DFT results

MgAu4Zn2Al (R-3m), (10-10) surface, 5.2 Å film by r2SCAN (remark: doubtful) -> density of states within about 0.2 eV of the Fermi energy 0.276 states/eV per atom
TaNi7As2 (I4/mmm), (100) surface, 3.7 Å film by MACE-MPA-0 (machine-learned potential) -> E$_{surf}$ 1.6 J m-2
magnesium rhodium bismuth oxide MgRh$_2$BiO$_6$ (R3), C-for-O substitution (3-fold site), 1 in 24 by HSE06 (remark: doubtful: the cells may differ in a second way, such as a distortion that only some of them made, so their differences needn't come from the stated change) -> energy of substitution 4.2 eV
indium mercury telluride In$_4$HgTe$_3$ (P2/c), (110) slab, 11.1 Å film by r2SCAN+D3(BJ)-ATM -> density of states within about 0.2 eV of the Fermi energy 0.260 states/eV per atom
sodium hafnium vanadium fluoride NaHf$_2$VF$_{11}$ (C2/m), neutral F vacancy (site 5 of 5), 30-atom cell by HSE06 -> computed largest energy gap near the Fermi level 5.276 eV, computed energy of the lowest unoccupied state relative to the highest occupied state 2.196 eV, M$_{tot}$ per cell 7 Bohr magnetons, maximum local spin moment 2.547 Bohr magnetons
HfCuSn intermetallic (P4/nmm), Ti-for-Hf substitution, 1 in 8 by PBEsol -> energy of substitution 0.3 eV
TiSSe, As substituting for S in a sheet, 1 in 12 by PBEsol -> cell parameter a 3.414 Å, thickness d from the bottommost to the topmost atom 3.171 Å, average nearest-neighbor distance at the 3-coordinate dopant site 2.491 Å, change in the in-plane area per atom -0.006 %
lead mercury selenide PbHg$_4$Se$_5$ (Imm2), (100) slab, 4.4 Å film by r2SCAN -> computed energy gap 1.9 eV
Ni$_6$Co$_5$Pt intermetallic (Pm) by PBEsol -> average volume per atom 11 Å3/atom
RhCo (P4mm) by PBEsol (remark: without LO-TO splitting) -> maximum zone-center phonon frequency (no LO-TO splitting) 273 1/cm
zirconium germanide Zr$_2$Ge, (100) slab, about 8 Å thick, with Sb for the outermost Ge by HSE06 -> density of states within about 0.2 eV of the Fermi energy 0.789 states/eV per atom
2H-TaSe2 (P63/mmc) by r2SCAN+rVV10 -> density of states within about 0.4 eV of the Fermi energy 0.628 states/eV per atom
Fe8Ir (I4/mmm), (100) surface, 8.5 Å film by vdW-DF-C09 -> density of states within about 0.2 eV of the Fermi energy 1.115 states/eV per atom, spin polarisation of the electronic states near the Fermi level -40.51 %, maximum local spin moment 3.111 Bohr magnetons
Ru$_2$Co intermetallic (P$\bar{6}$m2), (11$\bar{2}$0) slab, 4.0 Å film by r2SCAN+rVV10 -> total magnetic moment per atom 1.1 μ_B/atom
sodium silver chloride Na$_4$AgCl$_5$ (R$\bar{3}$m) by HSE06 (remark: doubtful: it includes the strain energy of another functional's geometry) -> heat of formation -1.6 eV per atom
orthorhombic CuGeO3 (Pmma) by HSE06+D3(BJ) -> total magnetic moment per atom 0.2 μ_B/atom
Ta$_2$VRu$_5$ intermetallic (Pbam), (100) slab, 8.0 Å film by HSE06 (remark: doubtful: it includes the strain energy of another functional's geometry) -> E$_{surf}$ 3.3 J m-2
ScIrGa intermetallic (Pnma), (001) slab, 11.2 Å film by PBEsol -> WF 4.5 eV
Hf$_7$Zr$_3$ intermetallic (Immm) by r2SCAN -> computed energy gap 0.0 eV
Po2Bi2S (R-3m), sheet, 2 layers by LDA -> hole effective mass (harmonic mean over directions) 0.168 mₑ
barium hafnium oxide Ba$_3$Hf$_2$O$_7$ (I4/mmm), Y-for-Ba substitution (9-fold site), 1 in 6 by r2SCAN (remark: doubtful: the result may have an error that comes from the set-up or the analysis) -> average nearest-neighbor distance at the 9-coordinate dopant site 2.748 Å
Mg2CuAl, (0001) film, about 13 Å thick (on the ordered crystal's own axes), with Ca for the outermost Mg by vdW-DF3-opt2 -> WF 2.9 eV
bismuth indium selenide BiInSe$_3$ (Pnma) by PBEsol -> aggregate shear-wave velocity V$_S$ 1.360 km/s, θ$_D$ from the mean sound velocity 151.5 K
MgZrGa$_2$ intermetallic (P4/mmm), neutral Mg-on-Ga antisite defect, 32-atom cell, from the pure elements by MACE-MPA-0 (machine-learned potential) -> defect formation energy 0.8 eV
3R-copper indium oxide, Ti-for-Cu substitution, 1 in 7 by PBEsol (remark: doubtful: the moment doesn't fit the electron count, so bands are partly filled on this k-mesh) -> M$_{tot}$ per cell 1.889 Bohr magnetons, maximum local spin moment 0.895 Bohr magnetons
Al2 In3 P1 Sb4 (Cm) by MACE-MPA-0 (machine-learned potential) -> average volume per atom 31 Å3/atom
LiAuH2 (R-3m), (11-20) surface, 14.1 Å film by HSE06 -> E$_{surf}$ 0.3 J m-2
vanadium dioxide (VO$_2$) (Cmcm) by r2SCAN -> average volume per atom 12 Å3/atom; vs experimental value: VO2 (P21/c): volume 9.84 Å³/atom (diffraction)
Ge2 Mo1 Si4 W2 (I4mm), neutral W-on-Ge antisite defect (next to 4 Mo, 5 Si and 1 W), 36-atom cell, from the pure elements by r2SCAN+SOC (remark: doubtful: it includes the strain energy of another functional's geometry) -> defect formation energy 2.9 eV
Sr$_2$In$_3$ intermetallic (C2/m), Ag-for-In substitution (9-fold site), 1 in 18 by SevenNet-0 (machine-learned potential) -> energy of substitution 0.1 eV
CaMgAu$_4$In$_2$ intermetallic (R$\bar{3}$m), (11$\bar{2}$0) slab, 9.5 Å film by HSE06 -> density of states within about 0.2 eV of the Fermi energy 0.294 states/eV per atom
tin platinum selenide Sn$_2$PtSe$_6$ (P$\bar{3}$1m) by LDA -> m$_e$* 0.43 mₑ